Crystal & Space group & Theory & Remark & Result & experiment \\
\hline
Ca1 Cd2 Mg2 & I4/mmm & r2SCAN & - & density 4.067 g/cm³; mean distance to the nearest neighbour 2.954 Å; lattice constant a 4.413 Å; lattice constant c 13.14 Å; mean distance from the Cd site to its first shell of neighbours 2.763 Å & - \\
Ce1 O1 Sb1 Ta1 & P4/nmm & r2SCAN & doubtful: the cell isn't fully relaxed & volume 20.4 Å³ per atom & - \\
zirconium monosilicide & Cmcm & LAK & doubtful: it includes the strain energy of another functional's geometry & energy of formation -0.48 eV per atom & ZrSi (orthorhombic): formation enthalpy -35.4 kcal/mol, or -0.768 eV/atom \\
Fe1 Pt5 & Cmmm & EAM (force field) & - & bulk modulus 282 GPa & - \\
Cu2 Hg1 S1 Sn1 Te3 & Cm & PBEsol & - & energy of formation -0.16 eV per atom & - \\
lithium orthoniobate & I4/mmm & optB88-vdW & - & volume 9.1 Å³ per atom & Li3NbO4 (C2/m): volume 9.39 Å³/atom (20 K, diffraction) \\
Ag1 Al1 Hg2 S4 & I-42m & PBEsol & - & elastic constant C33 76.84 GPa; elastic constant C44 24.38 GPa; Poisson's ratio (Hill average) 0.376; longitudinal speed of sound in a polycrystal 3.880 km/s; transverse speed of sound in a polycrystal 1.730 km/s; elastic Debye temperature 204.4 K & - \\
As1 Ga2 P1 & P3m1 & r2SCAN & - & lowest optical phonon at the zone centre (negative if imaginary) 70.99 cm⁻¹; mean lattice thermal conductivity at 300 K 41.70 W/(m K); lattice thermal conductivity across the c axis at 300 K 44.07 W/(m K); lattice thermal conductivity along the c axis at 300 K 36.97 W/(m K); mean lattice thermal conductivity at 300 K with a single isotope of each element 43.00 W/(m K) & GaP0.5As0.5 (alloy, F-43m): thermal conductivity 0.14 W/(cm K) (polycrystal, 273 K, Te-, Se- or Si-doped, n = 2-4e18 cm-3) \\